DFT results

Crystal & Symmetry & System & Theory & Remark & Result & observed \\
\hline
Ag$_{2}$CuIn$_{3}$Sn$_{2}$ & No. 6 & - & DFT (PBE) & - & volume per atom 23.5 Å3/atom & - \\
W2MoN3 & P-6m2 & - & DFT (PBE) & - & volume per atom 10.3 Å3/atom & - \\
B2 WMo & Pm-3m & started as P4/mmm & AM05 & - & compression modulus 307 GPa & - \\
Hf$_{2}$SnSiO$_{8}$ & No. 6 & - & PW91 & - & CBM effective mass 0.43 m_0 & - \\
Sr$_{2}$MnCoO$_{6}$ & No. 123 & - & DFT (PBE) & doubtful: it includes the strain energy of another functional's geometry & ΔE$_{f}$ -2.16 eV/atom & - \\
α-SnSe & Pnma & +3.6% shear strain between [001] and [100] & GW (G₀W₀@PBE) & - & theoretical smallest valence-to-conduction band gap at the same k-point 1.120 eV & unstrained SnSe (orthorhombic layered Pmcn, Pnma): smallest direct gap 1.05 eV (300 K, polarised white-light reflection/transmission) \\
ZrSi$_{4}$GeN$_{8}$ & No. 82 & (001) plane strained biaxially by +0.8% & DFT (r2SCAN) & - & strain perpendicular to the (001) plane -1.329 % & - \\
Ti5V2C2N5 & R3m & +1.5% biaxial strain in the (0001) plane & PET-OMAD-S (machine-learned potential) & - & total energy per atom referenced to zero strain 6.399 meV per atom; average in-plane stress (tensile positive) 7.335 GPa & - \\
NbTa$_{3}$P$_{4}$ & No. 6 & +2.4% axial strain along [100] at fixed cross-section & DFT (PBEsol) & - & DOS near E$_{F}$ (about ±0.2 eV) 0.365 states/eV per atom; total energy per atom referenced to zero strain 7.532 meV per atom; σ$_{uniaxial}$ (tensile > 0) 6.048 GPa & - \\
CsCl-type CoFe & - & +3% axial strain along [111] at fixed cross-section & WC & - & net magnetization 2.24 μ_B/atom & unstrained CoFe (Pm-3m): saturation moment per atom 2.5 μB (0 K) \\
HCl & No. 107 & P = 3 GPa & r2SCAN+D3(BJ) & doubtful & volume per atom 15.3 Å3/atom & HCl (Cmc21) at ambient pressure: volume 19.77 Å³/atom (diffraction) \\
GdLuO$_{3}$ & No. 156 & - & MACE-MPA-0 (machine-learned potential) & - & volume per atom 13.5 Å3/atom & - \\
Cd$_{3}$ZnS$_{2}$Se$_{2}$ & No. 35 & - & DFT (PBEsol) & - & theoretical bandgap 0.82 eV & - \\
Ge2Y2Te5 & P-3m1 & - & PET-OMat-S (machine-learned potential) & - & min. optical phonon freq. at Γ (imag. as negative) -78.91 cm^-1 & - \\
Ge & - & P = 1.5 GPa & Tersoff (force field) & - & volume per atom 22.2 Å3/atom & Ge (Fd-3m) at ambient pressure: volume 22.63 Å³/atom (diffraction) \\
GaScO$_{3}$ & No. 155 & - & MACE-MPA-0 (machine-learned potential) & without LO-TO splitting & maximum zone-center phonon frequency (no LO-TO splitting) 628 cm^-1 & - \\
In$_{4}$Te$_{2}$SeS & No. 8 & - & DFT (PBEsol) & - & volume per atom 28.2 Å3/atom & - \\
PbCdSe$_{2}$ & No. 160 & - & DFT (PBE) & without LO-TO splitting & maximum zone-center phonon frequency (no LO-TO splitting) 167 cm^-1 & - \\
ZnSnO$_{2}$ & No. 99 & P = 4 GPa & DFT-LDA & - & theoretical smallest valence-to-conduction band gap at the same k-point 1.409 eV & - \\
NbSnO$_{4}$ & No. 13 & - & MACE-MPA-0 (machine-learned potential) & - & min. optical phonon freq. at Γ (imag. as negative) -195.0 cm^-1 & - \\
Ga$_{3}$As$_{2}$N$_{5}$ & No. 119 & - & PET-OMat-S (machine-learned potential) & - & ΔE$_{f}$ 0.23 eV/atom & - \\
CdHg$_{2}$Zn$_{2}$Te$_{5}$ & No. 44 & +1.5% [100] uniaxial strain & r2SCANh & - & theoretical bandgap 1.03 eV & - \\
La$_{2}$RuAlO$_{6}$ & No. 87 & (001) plane strained biaxially by +0.75% & DFT (PBEsol) & - & a 5.453 angstrom; lattice constant c 7.763 angstrom; crystallographic density D$_{x}$ 7.219 g/cm³; mean nearest-neighbour (NN) spacing 2.017 angstrom; shortest Ru–neighbor distance in the first coordination shell 2.007 angstrom; maximum first-shell bond length around ruthenium 2.038 angstrom & - \\
NiPS$_{3}$ & No. 12 & (001) plane strained biaxially by -0.75% & rVV10 & without LO-TO splitting & maximum zone-center phonon frequency (no LO-TO splitting) 538 cm^-1 & unstrained NiPS3 (monoclinic layered, C2/m): highest zone-centre phonon 588 cm⁻¹ (Raman spectroscopy) \\
Li$_{4}$VO$_{4}$ & No. 63 & - & PBE+U & - & largest atomic spin magnetic moment 0.970 μ_B & - \\
K$_{2}$TaNbO$_{6}$ & No. 225 & - & DFT (r2SCAN) & - & polycrystalline transverse sound velocity 4.703 km s⁻¹; Debye temperature from elastic wave velocities 664.2 K & - \\
Sr2AlSbO6 & Fm-3m & - & PET-OMAD-S (machine-learned potential) & - & volume per atom 11.7 Å3/atom & - \\
SiSn & No. 186 & - & PET-MAD-S 1.6 (machine-learned potential) & - & energy relative to the P$\bar{3}$m1 phase -81.26 meV per atom & - \\
EuGeN$_{2}$ & No. 156 & - & SevenNet-l3i5 (machine-learned potential) & doubtful: it relaxed to a cell whose proportions differ from the given one's by over 8% & ΔE$_{f}$ -0.32 eV/atom & - \\
Au$_{3}$CuBi$_{4}$ & No. 10 & - & PET-MAD-S 1.6 (machine-learned potential) & - & compression modulus 78 GPa & - \\
YScIn$_{2}$N$_{4}$ & No. 8 & applied [001]–[010] shear of +3% & optB88-vdW & - & total energy per atom referenced to zero strain 3.672 meV per atom; shear stress 2.971 GPa & - \\
alpha-CsSnBr$_{3}$ & - & - & DFT (r2SCAN) & - & CBM effective mass 0.12 m_0 & - \\